Within DFT (PBEsol), Ba3CoC4 (space group C2/m) is found to have a bulk modulus of 51 GPa.
C15H10O2 (space group P-1) was studied in PET-OMat-S+D3(BJ) (machine-learned potential), where its volume equals 9.1 Å³ per atom. In experiments on it, the volume is 9.78 Å³/atom (296 K, diffraction).
Within MS-B86bl, Ag (space group Fm-3m) (+1.5% biaxial strain in the (110) plane, other dimensions held) is found to have a density of states within about 0.2 eV of the Fermi level of 0.269 states/eV per atom, a mean Fermi velocity of 14.17 10⁵ m/s, an energy relative to the unstrained cell of 4.984 meV/atom and a mean in-plane stress, positive in tension of 3.108 GPa.
orthorhombic BaPbAl₄Se₄Te₄ (space group C222) (using the BaCaAl₄Se₄Te₄ cell parameters) was studied in HSE12, where its onset of strong absorption (10 per μm) equals 3.430 eV, its reflectance at 589 nm equals 21.60 %, its refractive index at 589 nm equals 2.737, its extinction coefficient at 589 nm equals 0.000, its refractive index at 193 nm equals 2.198 and its extinction coefficient at 193 nm equals 2.066.
orthorhombic RbTiPO₅ (space group Pna2₁) was studied in hybrid DFT (HSE06) (remark: doubtful), where its hole mass (harmonic mean over directions) equals 1.958 m_e.
Within DFT (LDA), monoclinic Ti₄Mo₃ (space group Cm) (at a pressure of 10 GPa) is found to have a density of states within about 0.2 eV of the Fermi level of 1.143 states/eV per atom.
Within DFT (LDA), rhombohedral SbGaSe₂Te (space group R3m) (at a pressure of 8 GPa) is found to have a calculated band gap of 0.00 eV.
Within DFT (PBEsol), ScPtAu2 (space group P4/mmm) is found to have a volume of 16.8 Å³ per atom.